Task: estimate the PBE+D3 result for a sheet of brucite MgH2O2 in P-3m1 (1 layer).
Answer: electron affinity 0.55 eV

Q: What does DFT-LDA give for a neutral missing sulfur atom (v_S) (next to 3 Zr) in TiZrS2Se2 in P3m1 (under -3% of biaxial strain in the (0001) plane, 24-atom cell) (remark: doubtful)?
A: The total magnetic moment per cell is 0.154 μB and the maximum local spin moment is 0.021 μB.

Q: What does SevenNet-l3i5 (machine-learned potential) give for Ga4In2PSb5 in Pm?
A: The mean atomic volume is 30.1 A^3/atom.

Q: What does SevenNet-0 (machine-learned potential) give for 2H-GaP?
A: The mean atomic volume is 20.9 A^3/atom.
In experiments on GaP (F-43m), the volume is 20.24 Å³/atom (diffraction).

Task: estimate the DFT (PBE) result for the (001) surface of Ag in Fm-3m (6.2 Å film).
Answer: density of electronic states g(E) within roughly 0.2 eV on either side of the Fermi level 0.340 states/eV per atom

Task: estimate the DFT (PBEsol) result for V4C3N in Pm-3m.
Answer: density of electronic states g(E) within roughly 0.4 eV on either side of the Fermi level 0.595 states/eV per atom

Task: estimate the DFT (r2SCAN) result for a neutral missing magnesium atom (v_Mg) (site 2 of 2) in Mg2GeSiN4 in I-4 (40-atom cell, from the pure elements).
Answer: defect formation enthalpy ΔHf 6.77 eV

Q: What does rVV10 give for the (001) surface of ThB12 in Fm-3m (3.8 Å film)?
A: The workfunction is 5.02 eV.

Task: estimate the DFT (PBEsol) result for the (010) surface of RuZrP in Pnma (5.8 Å film).
Answer: workfunction 4.12 eV

Q: What does DFT (PBEsol) give for the (001) surface of CuS2 in Pa-3 (8.6 Å film)?
A: The surface formation energy is 0.33 J m⁻².

Task: estimate the DFT (PBE) result for substitutional hafnium on the niobium site (Hf_Nb) in NbTaAsP in Pc (1 in 8).
Answer: ΔE_sub -0.25 eV

Q: What does DFT-LDA give for rhombohedral Bi2Te3?
A: The electron effective mass is 0.09 m_0.
Measurements on it find an electron mass of 0.58 m_e (tetradymite, density-of-states).

Q: What does DFT (PBE) give for substitutional barium on the rubidium site (Ba_Rb) (site 1 of 2) in Sn2Rb2O3 in R-3m (1 in 8)?
A: The unit cell dimension a is 6.189 Å, the unit-cell edge length c is 15.06 Å, the mean dopant–neighbour distance over the 6 closest atoms is 2.941 Å and the ΔV/V (per-atom volumes) is -3.607 %.

Task: estimate the SCAN result for 1T-PtSe2 in P-3m1 (remark: doubtful: it includes the strain energy of another functional's geometry).
Answer: formation enthalpy -0.49 eV atom⁻¹

Task: estimate the DFT-LDA result for substitutional silicon on the aluminum site (Si_Al) (site 1 of 5) in ordered AlAs0.8Sb0.2 in R3m (1 in 20) (remark: doubtful: it includes the strain energy of another functional's geometry).
Answer: ΔE_sub 1.82 eV

Task: estimate the DFT (PBEsol) result for the (010) surface of NbAlO4 in Pbcn (16.9 Å film).
Answer: ionization energy 6.83 eV

Task: estimate the PBE+D3(BJ) result for substitutional lead on the antimony site (Pb_Sb) in BiSbSe3 in R3m (1 in 7).
Answer: ΔE_sub -0.13 eV

Q: What does optB86b-vdW give for the (11-20) surface of ordered CdS0.5Se0.5 in P3m1 (8.4 Å film)?
A: The electron affinity is 4.38 eV.

Q: What does PBE+D3(BJ) give for a free-standing 2D crystal of MoWS3Se in Cm (2 layers)?
A: The calculated energy band gap is 1.08 eV.

Q: What does DFT (PBEsol) give for substitutional aluminum on the cadmium site (Al_Cd) in hexagonal CdTe (5.56% Al)?
A: The calculated maximum bandgap in the neighbourhood of the Fermi energy is 0.682 eV and the calculated electronic gap between occupied and empty levels is 0.000 eV.
As measured, CdTe (wurtzite, P63mc) has a band gap of 1.53 eV (nanostructure, micro-photoluminescence).

Q: What does RPBE give for a slab cut parallel to the (001) plane of SnO2 (about 8 Å thick, with Hf for the outermost Sn)?
A: The ionization energy is 4.87 eV.

Task: estimate the DFT (PBEsol) result for In2HgSe4 in C2.
Answer: unit cell dimension a 8.278 Å, unit-cell edge length b 11.54 Å, unit-cell edge length c 5.855 Å, theoretical density 6.261 g/cc, mean distance to the closest neighbouring atom 2.615 Å and average distance from In to its 4 nearest neighbors 2.609 Å
In experiments on In2HgSe4 (defect chalcopyrite, I-4), the density is 6.3 g/cm³.

Q: What does SCAN give for the (100) surface of AlIn2As2Sb in Imm2 (8.7 Å film) (remark: doubtful: it includes the strain energy of another functional's geometry)?
A: The surface formation energy is 0.55 J m⁻².

Q: What does PBEsol+D3 give for the (101) surface of ordered Ba0.5Sr0.5Cl2 in P4/mmm (16.3 Å film)?
A: The ionization energy is 6.97 eV.